Simulation summary

MEAM (force field) gives aluminum nitride (space group F4̄3m, No. 216) (-0.5% strain applied along the [111] axis) a volume of 10.4 Å³ per atom. In experiments on unstrained AlN (P63mc), the volume is 10.43 Å³/atom (diffraction). PET-OMat-S (machine-learned potential) gives NiRu₅ (space group P4/mmm, No. 123) a volume of 13.4 Å³ per atom. HSE06 predicts that GaCu₂Ti (space group P6₃/mmc, No. 194) has a volume of 14.0 Å³ per atom. r²SCAN predicts that AgYNa₂Br₆ (space group R3, No. 146) has a volume of 31.4 Å³ per atom. SevenNet-0 (machine-learned potential) gives ZnSrTeO₅ (space group C2/c, No. 15) a volume of 14.2 Å³ per atom. PBEsol predicts that Cr4Ru (space group I4/m) (+1% biaxial strain in the (001) plane) has a volume of 11.8 Å³ per atom. BEEF-vdW predicts that Zr₂S₂SeTe (space group P3m1, No. 156) has a volume of 27.5 Å³ per atom. PET-OMat-S (machine-learned potential) gives Al₆PAs₂Sb₃ (space group P3m1, No. 156) a volume of 26.3 Å³ per atom. HSE06 predicts that Pb₃S₂Se (space group C2/c, No. 15) (biaxial ε∥ = -1.6%, (001) plane) has a volume of 27.1 Å³ per atom. GAM predicts that NiPd₂RuGe₂ (space group P4̄m2, No. 115) has a volume of 14.6 Å³ per atom. PBEsol gives Ge₃Si₄ (space group R3m, No. 160) a volume of 21.1 Å³ per atom. r²SCAN predicts that InIrZrMg (space group F4̄3m, No. 216) has a volume of 17.9 Å³ per atom. vdW-DF3-opt1 gives Ti₄Ag (space group I4/mmm, No. 139) a volume of 16.6 Å³ per atom. r²SCAN predicts that AlLiK₂H₆ (space group Fm3̄m, No. 225) (biaxial ε∥ = +1.6%, (001) plane) has a volume of 12.0 Å³ per atom. PET-OMat-S (machine-learned potential) gives GaAlP₂Te₆Se₂ (space group P1, No. 1) a volume of 32.8 Å³ per atom. HSE06 gives GaZn₂SrSi (space group I4mm, No. 107) a volume of 19.9 Å³ per atom. r²SCAN gives In₃AsS₃ (space group Cm, No. 8) (+4.5% strain applied along the [001] axis) a volume of 28.9 Å³ per atom. r²SCAN gives HfCdCu₂Se₂Te₂ (space group Fmm2, No. 42) (biaxial ε∥ = +0.5%, (001) plane) a volume of 27.2 Å³ per atom. PET-OMat-S (machine-learned potential) gives VGeO₄ (space group I4̄, No. 82) (-2% strain applied along the [001] axis) a volume of 19.1 Å³ per atom. r²SCAN gives PbHf₃O₈ (space group Immm, No. 71) a volume of 12.9 Å³ per atom. PET-OMAD-S (machine-learned potential) gives Zr4V3CrGe4 (space group C2/m) (at 5 GPa) a volume of 15.7 Å³ per atom. r²SCAN+D3(BJ) predicts that Zr3S2Se4 (space group P-3m1) has a volume of 24.6 Å³ per atom. HSE06 predicts that KRb3Cl4F4 (space group Amm2) has a volume of 25.1 Å³ per atom. r²SCAN+SOC predicts that In₂PAs (space group P3m1, No. 156) has a volume of 27.1 Å³ per atom.